First-principles data

Within r²SCAN, a (312)-oriented surface of tetragonal iron cobalt silicide (Fe$_{6}$CoSi) (P4/mmm) is found to have a surface energy of 2.57 J/m2.
cubic Co-Ta-Ga compound Co$_{2}$TaGa (Fm$\bar{3}$m) was studied in r²SCAN, where its density equals 11.87 g/cm³, its energy above competing phases equals -112 meV/atom, its cohesive energy equals 5.40 eV/atom and its states at Fermi level equals 0.18 per eV per atom.
Tl2SiS3 (P-1) was studied in derived from HSE06, and from the study of self-trapping (r2SCAN+rVV10, with the carrier's self-interaction removed), with any spin-orbit correction, where its calculated band gap, with any spin-orbit shift, less the depth of the self-trapped hole's level equals 1.78 eV.
A neutral Se-site vacancy in CdI2-type SnSe$_{2}$ (Se-rich) was studied in r2SCAN+rVV10, where its formation energy equals 1.82 eV.
Within r2SCAN+rVV10, rhombohedral ordered Ga$_{0.2}$Al$_{0.8}$Sb (R3m) is found to have a volume of 29.1 Å³/atom.
monoclinic copper molybdenum oxide (Cu$_{2}$MoO$_{5}$) (C2/m) was studied in r2SCAN+U, where its density equals 4.69 g/cm³ and its energy above competing phases equals 28 meV/atom.
Within r2SCAN, Reuss's bound at 300 K, rhombohedral Mg-Ir-Cu compound Mg$_{2}$IrCu$_{3}$ (R$\bar{3}$m) is found to have a Reuss bulk modulus at 300 K by r2SCAN of 123.6 GPa.
Within r²SCAN, tetragonal yttrium silicide (Y$_{3}$Si$_{2}$) (P4/mbm) is found to have a largest atomic moment of 0.12 μB, a magnetisation of 0.07 T, a size of the spin polarisation at Fermi level of 16 % and a lead of parallel spins over the best other order of 6 meV per magnetic atom.
Within r²SCAN, Pr2Pd21P6 (Fm-3m) is found to have a formation energy of -0.67 eV/atom.
Within r²SCAN, the (10-1) surface of Y4In2O (P21/m) is found to have a surface energy of 0.82 J/m2.
triclinic Cd$_{7}$Zn$_{8}$SnSe$_{8}$S$_{8}$ (P1) was studied in r²SCAN, where its formation energy equals -0.74 eV/atom.
triclinic Hg$_{7}$Cd$_{8}$MoSe$_{8}$S$_{8}$ (P1) was studied in r2SCAN+rVV10, where its largest atomic moment equals 2.00 μB, its magnetisation equals 0.00 T, its size of the spin polarisation at Fermi level equals 0.00 % and its lead of parallel spins over the best other order equals -19 meV per magnetic atom.
Within HSE06+D3, rhombohedral magnesium aluminum selenide (MgAl$_{2}$Se$_{4}$) (R$\bar{3}$m) is found to have a volume of 22.9 Å³/atom.
Within r²SCAN, TiNiGa (P-62m) is found to have a volume of 13.6 Å³/atom. Experiment gives TiNiGa (P-62m) a volume of 14.08 Å³/atom (diffraction).
tetragonal gadolinium manganese oxide (GdMnO$_{4}$) (I4$_{1}$/amd) was studied in r2SCAN+U, where its formation energy equals -2.49 eV/atom.
Within r²SCAN, orthorhombic lead iridium oxide (Pb$_{2}$IrO$_{6}$) (Pnnm) is found to have a formation energy of -0.96 eV/atom.
Within r2SCAN+rVV10, orthorhombic Ba$_{4}$As$_{4}$Se$_{11}$ (Pnnm) is found to have a formation energy of -1.15 eV/atom.
trigonal ordered CdSe$_{0.5}$S$_{0.5}$ (P3m1) was studied in HSE06+D3, where its calculated least direct gap equals 1.78 eV, its calculated band gap with spin-orbit coupling equals 1.67 eV, its density equals 5.34 g/cm³ and its energy above competing phases equals 8 meV/atom.
Within rev-vdW-DF2, monoclinic ScTeSe$_{4}$ (C2/m) is found to have a density of 5.23 g/cm³, an energy above competing phases of 103 meV/atom and a states at Fermi level of 0.49 per eV per atom.
Within HSE06, BaMg2Cl6 (P-31m) is found to have a calculated least direct gap of 7.00 eV.
trigonal Ce$_{2}$PI$_{2}$ (P$\bar{3}$m1) was studied in r2SCAN+D4, where its volume equals 34.7 Å³/atom.
Within r²SCAN, the (010) surface of LiGaSe2 (Pna21) is found to have a semilocal electron affinity of 3.55 eV and a semilocal ionisation energy of 6.28 eV.
Within r²SCAN, a (110)-oriented surface of orthorhombic calcium lead aluminum oxide (CaPbAl$_{4}$O$_{8}$) (Imm2) is found to have a surface energy of 1.44 J/m2.
the (10$\bar{1}$0) D019 Fe$_{3}$Ga surface was studied in r²SCAN, where its work function equals 4.62 eV.